Simulation summary

## NaAg3O2 (space group Ibam)
r2SCAN+rVV10 results
modulus of rigidity (G): 16 GPa
elastic modulus: 44 GPa

## Z-phase TaCrN
DFT (r2SCAN) results
modulus of rigidity (G): 180.4 GPa
elastic modulus: 442 GPa

## ErSF (space group P4/nmm)
DFT-PBE results
modulus of rigidity (G): 57 GPa
elastic modulus: 145 GPa

## Y2Ni17 (space group R-3m)
DFT-PBE results
modulus of rigidity (G): 77 GPa
elastic modulus: 200 GPa

## Au₄Zr (space group I4/m)
DFT-PBE results
modulus of rigidity (G): 34.7 GPa
elastic modulus: 96 GPa

## ZnCu₂Ni (space group I4̄m2)
DFT (r2SCAN) results
modulus of rigidity (G): 64 GPa
elastic modulus: 170 GPa

## calcium carbonate (space group C2/c)
DFT (r2SCAN) results
modulus of rigidity (G): 31 GPa
elastic modulus: 82 GPa
measured: CaCO3 (R-3c): Young's modulus = 88.3 GPa (polycrystal, 298 K, pressed powder compact, extrapolated to zero porosity, four-point beam flexure); CaCO3 (calcite, R-3c): shear modulus = 32 GPa (isotropic polycrystal average)

## spinel mercury chromite
DFT (r2SCAN) results
modulus of rigidity (G): 51 GPa
elastic modulus: 140 GPa

## ordered Mg₀.₂₅Hg₀.₇₅Se (space group R3m)
r2SCAN+rVV10 results
modulus of rigidity (G): 13.4 GPa
elastic modulus: 37 GPa

## cubic double perovskite AlSr₂SbO₆
DFT-PBE results
modulus of rigidity (G): 102 GPa
elastic modulus: 251 GPa

## Be₂NiZr (space group R3̄m)
DFT (r2SCAN) results
modulus of rigidity (G): 72 GPa
elastic modulus: 184 GPa

## RuNiMgGe (space group F4̄3m)
DFT (r2SCAN) results
modulus of rigidity (G): 64 GPa
elastic modulus: 171 GPa

## LiIrSn4 (space group I4/mcm)
DFT (r2SCAN) results
modulus of rigidity (G): 56 GPa
elastic modulus: 137 GPa

## AlZnYSi₂ (space group P3m1)
DFT (r2SCAN) results
modulus of rigidity (G): 47 GPa
elastic modulus: 119 GPa

## Be₁₆Co₆V (space group Fd3̄m)
DFT (r2SCAN) results
modulus of rigidity (G): 68 GPa
elastic modulus: 175 GPa

## Al₂Ti₄CN (space group P3̄m1)
DFT (r2SCAN) results
modulus of rigidity (G): 122 GPa
elastic modulus: 290 GPa
measured: Ti2AlC0.5N0.5 (alloy, P63/mmc): shear modulus = 123 GPa (300 K, resonant ultrasound spectroscopy), Young's modulus = 290 GPa (300 K, resonant ultrasound spectroscopy)

## Be₂CuAsS (space group P4/nmm)
r2SCAN+rVV10 results
modulus of rigidity (G): 31 GPa
elastic modulus: 76 GPa

## BeIrLuSi₂ (space group I4̄m2)
DFT-PBE results
modulus of rigidity (G): 71 GPa
elastic modulus: 184 GPa

## Al2VO4(PO4) (space group C2)
r2SCAN+U results
modulus of rigidity (G): 21 GPa
elastic modulus: 32 GPa

## ordered ZnI₁.₅Br₀.₅ (space group C2)
r2SCAN+rVV10 results
modulus of rigidity (G): 9 GPa
elastic modulus: 21 GPa

## table salt (space group P6₃/mmc)
DFT-PBE results
modulus of rigidity (G): 5.6 GPa
elastic modulus: 15 GPa
measured: NaCl (Fm-3m): shear modulus = 15 GPa (300 K); NaCl (rock salt, Fm-3m): Young's modulus = 40 GPa

## In₂Ba (space group P6/mmm)
DFT (r2SCAN) results
modulus of rigidity (G): 21 GPa
elastic modulus: 52 GPa

## NiCoU (space group Cmcm)
DFT (r2SCAN) results
modulus of rigidity (G): 49 GPa
elastic modulus: 131 GPa

## Bi₂C₄₃O₉ (space group R3)
r2SCAN+rVV10 results
modulus of rigidity (G): 83 GPa
elastic modulus: 203 GPa

## Ga₂CuZr₂Y (space group Cmcm)
DFT (r2SCAN) results
modulus of rigidity (G): 47 GPa
elastic modulus: 121 GPa

## Tl2IrS2Cl (space group P21/m)
DFT (r2SCAN) results
modulus of rigidity (G): 10 GPa
elastic modulus: 27 GPa

## NbWO5Cl (space group P21)
r2SCAN+rVV10 results
modulus of rigidity (G): 33 GPa
elastic modulus: 81 GPa

## CdPtGd (space group P6̄2m)
DFT (r2SCAN) results
modulus of rigidity (G): 31 GPa
elastic modulus: 84 GPa

## PtBaAs₂ (space group Cmcm)
r2SCAN+rVV10 results
modulus of rigidity (G): 23.9 GPa
elastic modulus: 63.5 GPa

## SrB4O7 (space group C2)
DFT (r2SCAN) results
modulus of rigidity (G): 131 GPa
elastic modulus: 313 GPa

## Cu₂YLaSe₄ (space group P3m1)
DFT (r2SCAN) results
modulus of rigidity (G): 28 GPa
elastic modulus: 73 GPa

## sodium tetrachloroberyllate (space group P2₁/m)
DFT-PBE results
modulus of rigidity (G): 8 GPa
elastic modulus: 22 GPa